DFT results

alpha-NaFeO2-type potassium bismuth sulfide, (11-20) face, d_slab = 10.2 Å
functional: PBE0@PBE
calculated smallest direct gap: 2.493 eV
observed: bulk KBiS2 (alloy, Fm-3m): band gap = 1.23 eV (diffuse reflectance)

NaZnAs (P4/nmm), (100) surface, 4.1 Å film
functional: DFT (PBEsol)
mean distance to the nearest neighbour: 2.573 Å
distance between the film's outermost nuclei: 2.204 Å
shortest distance between two atoms: 2.428 Å

sodium sulfate-V
functional: DFT (LDA)
lattice constant a: 5.768 Å
lattice constant b: 9.563 Å
lattice constant c: 12.10 Å
observed: a = 5.86 Å (oF56, on the paper's own axes)

hexagonal ordered Sn0.25Si0.25Ge0.5 (P6_3mc, No. 186), (10-10) face, film thickness: 10.7 Å, termination: H
functional: BLYP
ionization energy: 4.1 eV

monoclinic ordered Mg0.5Zn0.5Cl2 (P2/m, No. 10), ultrathin sheet, 2L
functional: RPBE+D3
ionization energy: 7.8 eV

trigonal In2AlP3 (P3m1, No. 156), (11-20) face, d_slab = 8.1 Å
functional: DFT (r2SCAN)
electron affinity: 4.0 eV

rhombohedral CsCrS2 (R-3m, No. 166), (11-20) face, d_slab = 7.3 Å
functional: DFT (PBEsol)
ionization energy: 2.7 eV

α-germanium selenide, ultrathin sheet, 4L
functional: rev-vdW-DF2
electron affinity: 3.9 eV
observed: GeSe (Pnma): electron affinity = 4.27 eV (ionisation energy less the band gap)

tetragonal barium aluminum tantalate (P4/mmm, No. 123), neutral Ta vacancy defect, supercell size: 40 atoms, reference: pure elements
functional: DFT (LDA)
remark: doubtful: it includes the strain energy of another functional's geometry
formation energy: 15.8 eV

η-AuSn4 (Ccce, No. 68), (001) face, d_slab = 13.0 Å
functional: MACE-MPA-0 (machine-learned potential)
surface energy: 0.4 J/m²

hexagonal titanium monosulfide (P-6m2, No. 187), (11-20) face, d_slab = 9.8 Å
functional: r2SCAN+rVV10
work function: 3.7 eV

tetragonal ordered Ga0.5Al0.5N (P4/mmm, No. 123), neutral N vacancy defect (next to 4 Al and 2 Ga), biaxially strained by +0.8% in the (001) plane, supercell of 32 atoms, pure-element chemical potentials
functional: DFT (PBEsol)
formation energy: 4.2 eV